Calculated properties

Task: estimate the SevenNet-l3i5 (machine-learned potential) result for MnFePtCo [Imm2, No. 44] (uniaxial [100] strain of -3.6%, laterally clamped).
Answer: strain energy per atom 19.49 meV per atom and applied uniaxial stress (σ > 0 for tension) -15.09 GPa

Task: estimate the vdW-DF3-opt1 result for Ir8AgAu [P2/m].
Answer: electronic density of states near the Fermi level (within about 0.2 eV) 0.934 states/eV per atom

Task: estimate the HSEsol result for Zr₃AlN [Cmcm, No. 63] (+0.8% isotropic strain within the (010) plane).
Answer: calculated E_gap 0.0 eV

Task: estimate the TPSS result for Pb2MoWO8 [I-4] (on the lattice of Ba2MoWO8).
Answer: electron band mass 1.07 mₑ

Task: estimate the DFT-r2SCAN result for Cs₆OS₂ [P-3m1, No. 164] (P = 0.5 GPa).
Answer: median optical transition energy 6.309 eV

Q: What does r²SCAN+rVV10 give for niobium metal (Nb) [Im-3m, No. 229] (+1.6% isotropic strain within the (110) plane)?
A: The electronic density of states near the Fermi level (within about 0.2 eV) is 1.477 states/eV per atom, the average Fermi velocity is 5.691 10⁵ m/s, the strain energy per atom is 4.251 meV per atom and the mean in-plane stress σ_∥ (positive = tensile) is 1.618 GPa.

Q: What does GW (G0W0@HSE06) give for InGaB₂As₄ [P1, No. 1] (-0.75% isotropic strain within the (001) plane)?
A: The calculated E_gap is 0.9 eV.

Task: estimate the PET-OMAD-S (machine-learned potential) result for Ta₂W₃ [R-3m, No. 166].
Answer: average volume per atom 16 Å³ per atom

Task: estimate the DFT-PBEsol result for Co₄AgCu [Amm2, No. 38].
Answer: B_0 189 GPa

Task: estimate the DFT-PBEsol result for In₃AlN₂As₂ [Pmm2, No. 25] (lattice fixed to that of In₃AlN₂P₂).
Answer: electronic density of states near the Fermi level (within about 0.2 eV) 0.152 states/eV per atom

Task: estimate the DFT-PBEsol result for Fe₅B₂ [Cmmm, No. 65] (remark: without LO-TO splitting).
Answer: highest optical phonon frequency at Γ 837 1/cm

Task: estimate the DD-RSH-CAM result for CaTiGe₂O₇ [C2, No. 5].
Answer: calculated minimum vertical band gap 6.827 eV

Q: What does vdW-DF3-opt1 give for Co2NiCuAl4 [Amm2]?
A: The electronic density of states near the Fermi level (within about 0.2 eV) is 0.493 states/eV per atom.

Task: estimate the PBE0 result for BaSi₇P₁₀ [P1, No. 1] (-1.6% isotropic strain within the (001) plane).
Answer: calculated E_gap 1.9 eV

Q: What does DFT (LDA) give for Au₃CuInBi [P3m1, No. 156] (remark: doubtful: it includes the strain energy of another functional's geometry)?
A: The E_f is 0.0 eV/atom.

Task: estimate the DFT-PBEsol result for Ba₂HfSTe₂Se [Immm, No. 71] (+1.6% biaxial strain in (010), no Poisson relaxation).
Answer: strain energy per atom 5.237 meV per atom and mean in-plane stress σ_∥ (positive = tensile) 1.752 GPa

Q: What does HSE06+BSE give for BTO (BaTiO₃) [P2₁/m, No. 11]?
A: The binding energy E_b of the lowest-energy direct exciton is 1.460 eV, the lowest dipole-allowed exciton energy is 3.885 eV and the n(589 nm) with excitonic effects is 1.941.
In the lab, BaTiO3 (P4mm) shows a refractive index of 2.365 (at 546 nm).

Task: estimate the SG4 result for CsY₂TlS₄ [P-6m2, No. 187].
Answer: elastic stiffness coefficient c13 28.72 GPa, elastic stiffness coefficient c33 90.11 GPa, elastic stiffness coefficient c44 25.86 GPa, Voigt-Reuss-Hill Poisson ratio ν_VRH 0.262, polycrystalline longitudinal elastic wave velocity v_l 4.053 km/s and shear sound speed (polycrystalline) 2.301 km/s

Q: What does PET-OMat-S (machine-learned potential) give for Zr₂RhNiCu₂In₂ [P-4m2, No. 115]?
A: The elastic stiffness coefficient c44 is 63.44 GPa, the Voigt-Reuss-Hill Poisson ratio ν_VRH is 0.365, the polycrystalline longitudinal elastic wave velocity v_l is 4.562 km/s, the shear sound speed (polycrystalline) is 2.100 km/s and the Θ_D (elastic) is 276.1 K.

Task: estimate the WC result for YFe₂O₆ [P-31m, No. 162] (remark: doubtful: it includes the strain energy of another functional's geometry).
Answer: E_f -2.0 eV/atom

Task: estimate the DFT-PBEsol result for willemite-II silicon nitride (+1% isotropic strain within the (001) plane).
Answer: electron band mass 0.58 mₑ
As measured, Si3N4 (amorphous) has an electron mass of 0.5 m_e (film, approximate value).

Task: estimate the PET-MAD-S 1.6 (machine-learned potential) result for Mg₂Au₂Ga [Fdd2, No. 43].
Answer: Hill shear modulus 21.53 GPa, Hill Young's modulus E_H 58.46 GPa, structural energy difference relative to the Immm form 21.44 meV per atom, Voigt-Reuss-Hill Poisson ratio ν_VRH 0.358, polycrystalline longitudinal elastic wave velocity v_l 3.256 km/s and shear sound speed (polycrystalline) 1.533 km/s

Q: What does DFT-HSE06 give for LaFe₂Sn [P6₃/mmc, No. 194]?
A: The magnetic moment per atom is 1.2 μ_B/atom.

Q: What does DFT-PBEsol give for Au6In5Bi [R32] (+4.5% uniaxial strain along [1-100], other dimensions held)?
A: The calculated E_gap is 0.0 eV.

Task: estimate the MACE-MPA-0 (machine-learned potential) result for TiCu₃ [Pm-3m, No. 221].
Answer: average volume per atom 13 Å³ per atom

Q: What does PBEsol+DMFT give for CaFeRhP₂ [F222, No. 22] (F222 ordering)?
A: The maximum dynamically screened moment of a d shell in the paramagnetic state is 0.389 μ_B, the largest unscreened (instantaneous) d-shell local moment is 1.719 μ_B and the quasiparticle mass enhancement is 1.322.

Task: estimate the AM05 result for Hf₄Pt₄Zn₃Cd [P-1, No. 2] (+1.2% isotropic strain within the (010) plane).
Answer: electronic density of states near the Fermi level (within about 0.4 eV) 0.430 states/eV per atom

Q: What does rVV10 give for gupeiite (triiron silicide)?
A: The average volume per atom is 11 Å³ per atom.
Experiment gives it a volume of 11.34 Å³/atom (diffraction).

Task: estimate the DFT-HSE06 result for Sr8Te3SeH8 [C2/m].
Answer: calculated E_gap 2.5 eV

Task: estimate the DFT-PBEsol result for Zn₄Sn₃SiP₈ [C2, No. 5] (+1.2% isotropic strain within the (001) plane).
Answer: hole conductivity effective mass (directional harmonic mean) 0.177 mₑ, strain energy per atom 2.906 meV per atom and mean in-plane stress σ_∥ (positive = tensile) 1.873 GPa

Q: What does PET-OMat-S (machine-learned potential) give for BaRhPb₃ [I4mm, No. 107]?
A: The frequency of the lowest Γ-point optical mode (negative values denote imaginary frequencies) is 46.96 1/cm.

Q: What does GFN1-xTB (tight binding) give for In₃AlNAs₃ [P3m1, No. 156] (+1.2% isotropic strain within the (0001) plane)?
A: The average volume per atom is 23 Å³ per atom.